Simulation summary

Li4Ba2As3P (Amm2) was studied in DFT-r2SCAN, where its polycrystalline longitudinal sound velocity equals 4.650 km/s, its transverse acoustic velocity vT in polycrystalline form equals 2.961 km/s and its ΘD (elastic) equals 347.2 K.

The (101) face of Fe₅Co₃Pd₂ (P4/mmm) (10.8 Å thick layer) was studied in DFT-HSE06, where its DOS within ~0.2 eV of EF equals 0.241 states/eV per atom and its degree of spin polarisation around EF equals -14.17 %.

Within DFT-r2SCAN, a neutral Yb vacancy in YbBi2O4Cl (P4/mmm) (32-atom cell) is found to have an avg. 1NN radial relaxation around the defect (+ outward, − inward) of 0.061 angstrom and a largest atomic shift in the host crystal of 0.062 angstrom.

Within DFT-HSE06, V_Cl⁰ (site 2 of 3) in TlZnCl₃ (Cc) (30-atom supercell, elemental reference states) is found to have a defect formation enthalpy ΔHf of 3.43 eV.

RbScS₂ (R3m) was studied in DFT-HSE06, where its lattice parameter a equals 3.838 angstrom, its lattice parameter c equals 22.95 angstrom, its density equals 3.311 g/cm^3, its average nearest-neighbour interatomic distance equals 2.778 angstrom and its average distance between Rb and its 13 nearest neighbours equals 3.587 angstrom.

Within DFT-PBEsol, the (101) face of α-thorium chloride (11.5 Å thick layer) is found to have a surface formation energy of 0.13 J/m^2.

The (10-10) surface of TiCu2 (P6/mmm) (7.3 Å film) was studied in mTASK, where its DOS within ~0.2 eV of EF equals 0.803 states/eV per atom.

Within DFT (LDA), the (001) surface of Sc2TiNbGe2 (P-4m2) (22.0 Å film) (remark: doubtful: it includes the strain energy of another functional's geometry) is found to have a surface formation energy of 1.12 J/m^2.

The (0001) surface of hexagonal LaH3O3 (P63/m) (9.5 Å film) was studied in DFT-PBEsol, where its theoretical minimum vertical band gap equals 4.164 eV.

Within DFT-PBEsol, TiCo₂ (Pnma) is found to have a magnetic moment of 0.20 μ_B/atom.

Within vdW-DF3-opt1, In_Al in NiAs-type aluminum monophosphide (sublattice concentration 1/18) is found to have a DOS within ~0.4 eV of EF of 0.200 states/eV per atom.

Within DFT-PBEsol, AuCu₄Ag₂In₂ (C2/m) is found to have a DOS within ~0.4 eV of EF of 0.268 states/eV per atom and a maximum phonon frequency at Γ (simulation cell) of 186.7 1/cm.

The (110) face of Nb₅Ru (P4/mmm) (6.8 Å thick layer) was studied in DFT-r2SCAN, where its electron work function equals 4.48 eV.

Pd₈Cu₂In (C2/m) was studied in SOGGA, where its DOS within ~0.4 eV of EF equals 0.996 states/eV per atom.

Within DFT-HSE06, SrMg₂Zn₂In₂ (R3̄m) is found to have a DOS within ~0.4 eV of EF of 0.263 states/eV per atom.

As_Si (11-fold site) in dinickel silicide (P6̄2m) (sublattice concentration 1/9) was studied in r2SCAN+rVV10 (remark: doubtful: the average over energy may be far from the value at the Fermi level itself, and can even change the other way), where its DOS within ~0.4 eV of EF equals 0.316 states/eV per atom.

V_N⁰ in MgZr₃N (Pmmm) (30-atom simulation cell) was studied in DFT-r2SCAN, where its DOS within ~0.4 eV of EF equals 0.658 states/eV per atom.

Within DFT (LDA), a sheet of ordered HfS₀.₅Se₁.₅ (Pmn2₁) (thickness 1 layer) is found to have a theoretical minimum vertical band gap of 0.600 eV. Experimentally, bulk HfS0.5Se1.5 (alloy, P-3m1) has a band gap of 1.35 eV (300 K, optical absorption edge).

Cl_I (3-fold site) in Zr₆CI₁₂ (R3̄) (sublattice concentration 1/24) was studied in DFT-HSE06 (remark: doubtful: it includes the strain energy of another functional's geometry), where its substitutional energy equals -0.92 eV.

Ag_Pt in filled skutterudite BaPt₄Ge₁₂ (sublattice concentration 1/8) was studied in DFT-PBEsol, where its DOS within ~0.4 eV of EF equals 0.461 states/eV per atom.

A sheet of silicon monotelluride (C2) (3-layer) was studied in vdW-DF-cx, where its theoretical Eg equals 0.38 eV. As measured, bulk SiTe (amorphous) has an optical gap of 1.24 eV (mobility edge to mobility edge transition, pump-probe reflectivity).

The (010) face of YWO₄ (C2/c) (10.9 Å thick layer) was studied in HISS (remark: doubtful: it includes the strain energy of another functional's geometry), where its surface formation energy equals 0.53 J/m^2.

Ga_Au in AuAg₂ (Fddd) (sublattice concentration 1/8) was studied in DFT-r2SCAN (remark: doubtful), where its substitutional energy equals 0.08 eV.

Within DFT-PBEsol, ZrPtGe (Pnma) is found to have a DOS within ~0.4 eV of EF of 0.283 states/eV per atom.

Within DFT-HSE06, Ru₅Co₃ (P3m1) is found to have a DOS within ~0.2 eV of EF of 0.527 states/eV per atom, a degree of spin polarisation around EF of -17.25 % and a largest local spin magnetic moment μ_spin of 2.171 Bohr magnetons.

Within DFT-PBEsol, a (100) film of PtSiS (~9 Å thick, outermost S replaced by O) is found to have a theoretical Eg of 0.30 eV.

Within DFT-r2SCAN, MgPt₄Zn₂Ge (P4/mmm) is found to have a lattice parameter a of 4.039 angstrom and a lattice parameter c of 7.226 angstrom.

Within DFT-HSE06, Pt₄Au (I4/m) is found to have a DOS within ~0.2 eV of EF of 0.849 states/eV per atom.

Within DFT-PBEsol, Lu_Sc in ScIrRh₆ (Fm3̄m) (sublattice concentration 1/4) is found to have a DOS within ~0.4 eV of EF of 0.911 states/eV per atom.

RhAuSn₂ (P3̄m1) was studied in PET-OMAD-S (machine-learned potential), where its average volume per atom equals 20.3 Å3/atom.

TiAu₂Zn₂ (Cmcm) was studied in DFT-HSE06, where its DOS within ~0.2 eV of EF equals 0.314 states/eV per atom.

A neutral Ti vacancy (site 1 of 2) in TiNbN2 (P2/m) (24-atom cell, from the pure elements) was studied in PET-MAD-S 1.6 (machine-learned potential), where its defect formation enthalpy ΔHf equals 2.02 eV.